Simulation summary

BeFeNi2 (P4/mmm), ε_biax = +0.75% in the (001) plane | PBEsol | total magnetic moment per atom 0.79 μ_B/atom
MnFeCo2Ni4 (Pmm2), under uniaxial strain of +2% in the [100] direction, other dimensions fixed | r2SCAN | total magnetic moment per atom 1.62 μ_B/atom
ZrCr6Si6 (P6/mmm) | PBE | total magnetic moment per atom 0.00 μ_B/atom
CaFe2Al2O7 (R-3c) | PBE+U | total magnetic moment per atom 0.00 μ_B/atom
Mn2FeCo (P4/mmm), -2% strain applied along the [001] axis | revPBE | total magnetic moment per atom 1.78 μ_B/atom
1T-chromium disulfide | LDA | total magnetic moment per atom 0.68 μ_B/atom
Na2VGeO5 (P4/nmm) | PBE+U | total magnetic moment per atom 0.11 μ_B/atom
Pd3Co3GeSi2 (P-6), ferromagnetic (0001) planes stacked antiferromagnetically | PBE | total magnetic moment per atom 0.00 μ_B/atom
CdHgNi4O8 (F-43m) | PBE | total magnetic moment per atom 0.28 μ_B/atom
Cr2HfTiN4 (P2/m), [100], [010] shear strain component = +1.2% | PBEsol (remark: doubtful) | total magnetic moment per atom 0.52 μ_B/atom
Fe2Co (Fmmm) | PBEsol | total magnetic moment per atom 2.27 μ_B/atom
CaCo3Sn4O12 (Im-3) | r2SCAN | total magnetic moment per atom 0.15 μ_B/atom
PbBiFeTiO6 (Imm2), (001) biaxial strain, ε_∥ = +3%, ε_⊥ = 0 | PBEsol | total magnetic moment per atom 0.50 μ_B/atom
LiFe6P4 (P-6m2) | LDA (remark: doubtful: it relaxed to a cell whose proportions differ from the given one's by over 8%) | total magnetic moment per atom 0.00 μ_B/atom
CdMn2ZnSe4 (Pm), +3% biaxial strain in the (100) plane | PBE | total magnetic moment per atom 0.00 μ_B/atom
L10 iron palladium | AM05 | total magnetic moment per atom 1.62 μ_B/atom [experiment: Fe0.5Pd0.5 (alloy, Fm-3m): saturation moment per atom 1.586 μB]
WC-type vanadium carbide, ε_biax = +1% in the (0001) plane | PBEsol | total magnetic moment per atom 0.28 μ_B/atom
TiCrN2 (P4/mmm), +1.2% biaxial strain in the (110) plane | PBEsol | total magnetic moment per atom 0.62 μ_B/atom
TaV2O6 (P42nm) | r2SCAN | total magnetic moment per atom 0.33 μ_B/atom
CsCuMnF6 (C2/c) | PBE+U | total magnetic moment per atom 0.00 μ_B/atom
B2 MnAu, ε_biax = -1.5% in the (111) plane | PBE | total magnetic moment per atom 0.00 μ_B/atom
FeMoPBi (P3m1), [0001], [1-100] shear strain component = +1.12% | SCAN | total magnetic moment per atom 0.43 μ_B/atom
FeNiB2 (Amm2) | r2SCAN | total magnetic moment per atom 0.37 μ_B/atom
β-cobalt | r2SCAN | total magnetic moment per atom 1.83 μ_B/atom [experiment: saturation moment per atom 1.7 μB (fcc, approximate value)]